Computed values

MgScSn2 in P4/mmm, tetragonal by HISS => bulk modulus 65 GPa
δ-Al3Ni2, uniaxial strain ∥ [11-20]: -3%, transverse dimensions constant by MEAM (force field) => frequency of the lowest Γ-point optical mode (negative values denote imaginary frequencies) 208.2 cm-1
CsK4CuO2Se in P4/mmm, -1.5% uniaxial strain along [001] by PBEsol+D3 => E_strain 1.256 meV atom⁻¹, axial stress under uniaxial loading (tensile positive) -0.957 GPa
VMoSb4 in Cm, monoclinic by DFT (r2SCAN) => cell parameter a 10.05 Å, b lattice parameter 3.624 Å, c lattice constant 8.104 Å, calculated density 8.277 g/cm^3, mean distance to the closest neighbouring atom 2.773 Å, angle β between the conventional lattice vectors a and c 120.5 deg
BeSe in P4/nmm, tetragonal, uniaxial strain ∥ [100]: +1%, transverse dimensions constant by HSE06+BSE => refractive index at λ = 589 nm from the Bethe–Salpeter equation 2.514
ordered Mg0.875Cd0.125O in Cmmm, orthorhombic, constrained to the Mg7ZnO8 lattice by WC => calculated VBM–CBM gap 2.93 eV
TiHfSSe3 in P3m1, at 1 GPa by DFT (LDA) => density of states within about 0.2 eV of the Fermi energy 0.187 states/eV per atom
LiSe8 in C2, monoclinic by DFT-PBEsol => ΔH_f -0.08 eV per atom
Au3Ag2 in C2/m by DFT (r2SCAN) => cell parameter a 9.628 Å, b lattice parameter 2.912 Å, c lattice constant 7.127 Å, calculated density 15.38 g/cm^3, mean distance to the closest neighbouring atom 2.895 Å, angle β between the conventional lattice vectors a and c 119.3 deg
ScAl3 in R-3m, rhombohedral by DFT (r2SCAN) => bulk modulus 95 GPa; vs expt.: ScAl3 (L1_2, Pm-3m): bulk modulus = 99 GPa (298 K)
Au2AgZn in P4/mmm, tetragonal, pressure: 16 GPa by HISS => calculated VBM–CBM gap 0.00 eV
Cu2HgSiSe2Te2 in Fmm2, orthorhombic by PBEsol+D3(BJ) => density of states within about 0.2 eV of the Fermi energy 0.084 states/eV per atom
In5Ga3P8 in R3m by BEEF-vdW (remark: doubtful: it includes the strain energy of another functional's geometry) => ΔH_f -0.26 eV per atom
Zr2CS MAX phase by DFT (r2SCAN) => V/N 15.5 Å³/atom; vs expt.: volume = 15.12 Å³/atom (diffraction)
Hf3ZrTi2Au3Cu3 in Cmm2, orthorhombic, ε_[001] = +2.4%, uniaxial by hybrid DFT (HSE06) => V/N 17.5 Å³/atom
Zn4S2SeTe in Pm, -0.8% uniaxial strain along [100] by DFT (LDA) => E_strain 0.502 meV atom⁻¹, axial stress under uniaxial loading (tensile positive) -0.957 GPa
Ba3SrNb2O9 in P-3m1, +1.2% biaxial strain in the (0001) plane by DFT-PBEsol => calculated lowest direct band-gap energy E_dir 3.017 eV
CoNi3V2Si6 in Fmm2 by PET-OMat-S (machine-learned potential) => polycrystalline transverse sound velocity 3.708 km/s, elastic-constant Debye temperature T_D 519.6 K
TaNb2Cu6In3 in Cmmm by DFT (r2SCAN) => density of states within about 0.4 eV of the Fermi energy 0.455 states/eV per atom
Mg4RhPd in P4/mmm, tetragonal by hybrid DFT (HSE06) => frequency of the lowest Γ-point optical mode (negative values denote imaginary frequencies) 62.71 cm-1
ZnAl2GeN4 in Pm by LC-ωPBE => calculated lowest direct band-gap energy E_dir 8.433 eV
KCaBiI6 in P312 by WC => V/N 45.6 Å³/atom
Sc3Si5 in P-62m, hexagonal by DFT (LDA) => V/N 15.9 Å³/atom
NbW3CN3 in P-6m2, hexagonal by SCAN => density of states within about 0.2 eV of the Fermi energy 0.328 states/eV per atom